SnMgN2 (11-20) surface (space group R3m), film thickness 10.1 Å | HSE06 | calculated smallest direct gap: 1.192 eV; vs observed: bulk SnMgN2 (alloy, Fm-3m): band gap = 2.3 eV
GaInAl2TeSe3 (space group Cm), ultrathin sheet, 4-layer-thick film | HSE06@PBE | calculated smallest direct gap: 1.625 eV
YTlS2 (11-20) surface (space group R-3m), film thickness 4.0 Å | HSE06@PBE | calculated smallest direct gap: 3.366 eV
LaAgOS (space group P4/nmm), (100) surface, 8.2 Å film | r2SCAN | calculated smallest direct gap: 1.580 eV
ZnGa2S4 (space group I-42m), (101) surface, 9.3 Å film | HSE06@PBE | calculated smallest direct gap: 3.203 eV
ZnI2 (space group P4_2/nmc), ultrathin sheet, 2-layer-thick film | HSE06@PBE | calculated smallest direct gap: 3.585 eV; vs observed: bulk ZnI2 (I41/acd): band gap = 4.75 eV
α-quartz SiO2 (space group P3221), (0001) surface, 9.1 Å film | HSEsol | calculated smallest direct gap: 5.373 eV; vs observed: bulk SiO2 (P42/mnm): optical gap = 8.75 eV (single crystal, 290 K, optical absorption threshold)
SnGeTe2 (1 1 0) surface (space group P4/mmm), film thickness 12.2 Å | LDA | calculated smallest direct gap: 0.500 eV
CuPt-ordered GaAlAs2 (space group R3m), (11-20) surface, 10.1 Å film | HSE06 | calculated smallest direct gap: 1.860 eV
HfSiC2 (11-20) surface (space group P3m1), film thickness 5.0 Å | HSE06@PBE | calculated smallest direct gap: 1.312 eV
InScYN3 (0 1 0) surface (space group Imm2), film thickness 4.7 Å | HSE06 | calculated smallest direct gap: 2.538 eV
Al2GaInP4 (0 1 0) surface (space group Cm), film thickness 9.9 Å | HSE06@PBE | calculated smallest direct gap: 2.082 eV
ZrO2 (space group Pca21) | revPBE | calculated smallest direct gap: 3.904 eV; vs observed: ZrO2 (monoclinic, P21/c): smallest direct gap = 5.3 eV (electron energy loss spectroscopy)
SnHfO4, (010)-oriented film, ~7 Å slab cut parallel to the {100} planes of the tetragonal parent structure | optB88-vdW | calculated smallest direct gap: 2.261 eV
AuI (space group P42/ncm), sheet, 3 layers | HSEsol | calculated smallest direct gap: 2.533 eV
wurtzite BP (10-10) surface, film thickness 11.0 Å | HSE06@PBE | calculated smallest direct gap: 2.285 eV; vs observed: BP (F-43m): smallest direct gap = 4.25 eV (film, photo- and electroreflectance)
In3PAs2 (11-20) surface (space group P3m1), film thickness 8.5 Å | HSE06 | calculated smallest direct gap: 1.691 eV; vs observed: bulk In3PAs2 (alloy, F-43m): band gap = 0.7 eV (0 K, transmission edge and photoluminescence)
CsBSe3 (0 0 1) surface (space group P2_1/c), film thickness 12.2 Å | PBE | calculated smallest direct gap: 1.579 eV
SnGe2SeTe2 (space group P3m1) | vdW-DF | calculated smallest direct gap: 0.677 eV
ilmenite-type TiMgO3 | HSE03 | calculated smallest direct gap: 5.053 eV; vs observed: band gap = 3.7 eV (298 K)
rocksalt LiH (1 1 0) surface, film thickness 9.8 Å | HSE03 | calculated smallest direct gap: 3.708 eV
GaInSeTe (space group P3m1), ultrathin sheet, 3-layer-thick film | r2SCAN | calculated smallest direct gap: 1.254 eV
Sn4Pb2Se3Te3 (1 1 0) surface (space group P2/m), film thickness 7.6 Å | r2SCAN | calculated smallest direct gap: 0.841 eV
GeSc2S4 (space group I-4m2) | HSE06 | calculated smallest direct gap: 1.661 eV
In2SeS (space group C2/m), ultrathin sheet, 1L nanosheet | PBE0@PBE | calculated smallest direct gap: 3.282 eV
AlH3 (space group Pnnm) | HSE03 | calculated smallest direct gap: 4.212 eV; vs observed: AlH3 (R-3c): optical gap = 3.72 eV (powder, UV-vis diffuse reflectance absorption edge)
GaSBr (space group Pmmn), ultrathin sheet, 2-layer-thick film | HSE06@PBE | calculated smallest direct gap: 2.336 eV
SnPb2Se2Te (1 0 0) surface (space group Imm2), film thickness 6.5 Å | HSE06 (remark: doubtful: the step to a band edge, which was taken from another method's bands, may not hold here) | calculated smallest direct gap: 0.234 eV
AlGaInAs3 (1 0 0) surface (space group Imm2), film thickness 4.2 Å | PBE | calculated smallest direct gap: 1.430 eV
gamma-GaSe, ultrathin sheet, 2-layer-thick film | PBE0@PBE | calculated smallest direct gap: 2.897 eV; vs observed: GaSe (R3m): band gap = 2.3 eV (film, doped, 3 layers, 77 K, Scanning tunnelling spectroscopy)
WSeTe (space group P63mc), sheet, 2 layers | r2SCAN+rVV10 | calculated smallest direct gap: 0.729 eV
alpha-quartz GeO2 (0001) surface, film thickness 9.5 Å | GLLB-SC | calculated smallest direct gap: 6.538 eV; vs observed: bulk GeO2 (hexagonal, quartz type, P3121): band gap = 6.6 eV